Compound	Space group	Case	lab value	Theory	a-axis lattice constant [Å]	Unit cell dimension b [Å]	Length of lattice vector c [Å]	Crystal density [g/cm³]	Average nearest-neighbor distance [Å]	Distance from phosphorus to the closest atom in its first coordination shell [Å]
MnPS3	C2/m	+1.6% (001) biaxial strain	MnPS3 (C2/m): a = 6.077, b = 10.524, c = 6.796 Å (on the paper's own axes)	rev-vdW-DF2	6.089	10.56	6.667	2.958	2.160	2.052